Calculated properties

PBE0@PBE run on vacancy-ordered double perovskite Rb2SnBr6 (space group Fm-3m), (111) surface, 18.4 Å film finished: IP = 7.57 eV
DFT (PBE) run on (110) AgLiTe surface (space group No. 216), 6.9 Å film finished: IP = 4.30 eV
DFT (PBEsol) run on In3AlGa2P3As3 (space group P31m), (10-10) surface, 12.3 Å film finished: IP = 4.98 eV
revTPSS run on (001) tetragonal rutile tin dioxide surface, 6.4 Å film finished: IP = 6.82 eV; vs experimental value: SnO2 (P42/mnm): ionisation energy 7.9 eV (valence band maximum relative to vacuum)
PBE+D3(BJ) run on (11-20) LuRbSe2 surface (space group No. 166), 8.3 Å film (remark: doubtful: the cell isn't fully relaxed) finished: IP = 4.36 eV
PBE+D3 run on lithium tellurite (Li2TeO3) (space group No. 15), nanosheet, 2 layers finished: IP = 5.40 eV
PBE+D3(BJ) run on antimony telluride (Sb2Te3) (space group No. 62), nanosheet, 1 layer finished: IP = 4.79 eV
HSE06@PBE run on 2H β-gallium selenide, nanosheet, 2 layers finished: IP = 5.88 eV; vs experimental value: GaSe (P-6m2): ionisation energy 5.4 eV (ultraviolet photoemission in ultrahigh vacuum)
HSE06 hybrid DFT run on (11-20) H2Cd2O2BrCl surface (space group No. 156), 7.4 Å film finished: IP = 7.92 eV
DFT (PBE) run on disilicon dinitride oxide (Si2N2O) (space group No. 36), (010)-oriented surface, 11.0 Å film finished: IP = 6.30 eV
PBEsol+D3(BJ) run on InSe (space group R3m), sheet, 2 layers finished: IP = 5.58 eV
HSE06@PBE run on (0001) rh-indium oxide surface, 9.7 Å film finished: IP = 7.68 eV; vs experimental value: In2O3 (Ia-3): ionisation energy 8.15 eV